Computed values

Within MACE-MPA-0 (machine-learned potential), Al$_{6}$CuNi$_{5}$ [Cmmm] (+1.2% shear strain between [001] and [100]) is found to have a strain energy of 0.608 meV per atom and a τ of 1.338 GPa.
Sn$_{5}$SeTe$_{4}$ [I4/mmm] was studied in rev-vdW-DF2, where its shear modulus (VRH average) equals 27.44 GPa, its E$_{VRH}$ equals 67.60 GPa, its elastic modulus C$_{11}$ equals 76.88 GPa, its elastic modulus C$_{12}$ equals 44.03 GPa, its elastic modulus C$_{13}$ equals 4.46 GPa and its elastic modulus C$_{33}$ equals 118.2 GPa.
Within PBE, WTi [Pm-3m] (remark: without LO-TO splitting) is found to have a highest Γ-point phonon frequency of 239 cm⁻¹.
Within SCAN, wurtzite InN [P63mc] (+2.4% biaxial strain in the (0001) plane) is found to have a strain energy of 12.26 meV per atom and a mean in-plane stress σ$_{∥}$ (positive = tensile) of 6.098 GPa.
Al$_{2}$PAs [R3m] (on the lattice of Ga2PAs) was studied in PBE (remark: without LO-TO splitting), where its highest Γ-point phonon frequency equals 406 cm⁻¹.
InGaZnO4 [R3m] (+1.5% biaxial strain in the (0001) plane) was studied in PBE, where its a equals 3.406 Å, its lattice constant c equals 25.74 Å, its ρ equals 6.046 g/cc, its mean NN distance equals 2.014 Å, its shortest In nearest-neighbour distance equals 2.228 Å and its longest In bond length in the first coordination shell equals 2.235 Å. When InGaZnO4 (R-3m) is measured, the density is 6.1 g/cm³ (single crystal, epitaxial film, X-ray reflectivity).
NiAl [R-3m] (started as CuPt type) was studied in MEAM (force field), where its elastic modulus C$_{44}$ equals 119.3 GPa, its Poisson's ratio (Hill) equals 0.303, its v$_{L}$ (polycrystal) equals 6.302 km/s, its S-wave velocity of the polycrystalline material equals 3.353 km/s and its θ$_{D}$^el equals 476.2 K. Measurements on NiAl (Pm-3m) find a Poisson's ratio of 0.313 (298 K).
Zn$_{6}$MgO$_{7}$ [Imm2] (+3% biaxial strain in the (001) plane) was studied in PBE, where its harmonic average of the effective mass of holes over crystal directions equals 0.503 m0, its strain energy equals 6.383 meV per atom and its mean in-plane stress σ$_{∥}$ (positive = tensile) equals 2.702 GPa.
Cr$_{2}$CaAs$_{2}$O$_{10}$ [Fddd] was studied in r2SCAN, where its maximum atom-resolved spin moment equals 2.370 Bohr magnetons.
Within PBE0@PBE, Hf$_{2}$SrBaO$_{6}$ [Amm2] is found to have a theoretical E$_{g}$^dir of 6.417 eV.
YNbO4 [P-4m2] was studied in PBEsol, where its ρ equals 6.040 g/cc, its mean NN distance equals 2.088 Å, its a equals 3.555 Å, its lattice constant c equals 5.347 Å and its average distance from the Y site to its 4 nearest neighbors equals 2.164 Å. In the lab, YNbO4 (C2/c) shows a density of 5.52 g/cm³.
Zr2PtZn [P4mm] was studied in LAK, where its near-Fermi-level density of states (DOS, window half-width ≈ 0.2 eV) equals 0.574 states/eV per atom and its avg. Fermi velocity v$_{F}$ equals 4.277 10⁵ m/s.
TiNbGe2 [Amm2] was studied in PBE, where its N(E$_{F}$) equals 0.469 states/eV per atom and its avg. Fermi velocity v$_{F}$ equals 5.478 10⁵ m/s.
CdCl2-type cobalt(II) chloride [R-3m] (-2.25% biaxial strain in the (0001) plane, other dimensions held) was studied in LDA, where its theoretical energy gap equals 0.00 eV. When unstrained CoCl2 (R-3m) is measured, the optical gap is 3.35 eV (single crystal, charge-transfer absorption edge).
Al$_{2}$KRbH$_{8}$ [Cmmm] was studied in PBEsol, where its ΔE$_{f}$ equals -0.18 eV/atom.
Within r2SCAN, TiZrHf$_{2}$O$_{8}$ [Cmmm] is found to have a ΔE$_{f}$ of -3.70 eV/atom.
MoTiSi$_{2}$ [Pmc2$_{1}$] was studied in PET-MAD-S 1.6 (machine-learned potential), where its softest optical mode frequency at q = 0 (negative if unstable) equals 147.4 cm⁻¹.
Within LDA, a sheet of SnBiInTe4 (remark: doubtful) is found to have an EA of 4.72 eV.
Within PBE, Ta$_{5}$Hf$_{2}$N$_{7}$ [C2/m] is found to have an average distance from the Ta site to its 6 nearest neighbors of 2.223 Å.
Within PBEsol, Mn2PBr [P3m1] is found to have a magnetic moment of 0.04 μ_B/atom.
NiCo$_{2}$Li$_{3}$O$_{6}$ [C2/m] (+1.6% biaxial strain in the (001) plane, other dimensions held) was studied in r2SCAN, where its magnetic moment equals 0.08 μ_B/atom.
Within HSE06@PBE, GeSi$_{2}$N$_{4}$ [Pm] (+3% biaxial strain in the (001) plane, other dimensions held) is found to have a theoretical energy gap of 4.26 eV.
Within PBEsol, a 2D sheet of Mo$_{2}$SeS$_{3}$ (-1.2% uniaxial strain along a shortest lattice vector) (remark: doubtful) is found to have a VBM depth below vacuum of 5.54 eV.
Within r2SCAN, Mo$_{4}$W$_{3}$Al [P2] is found to have a mean atomic volume of 15.7 Å³ per atom.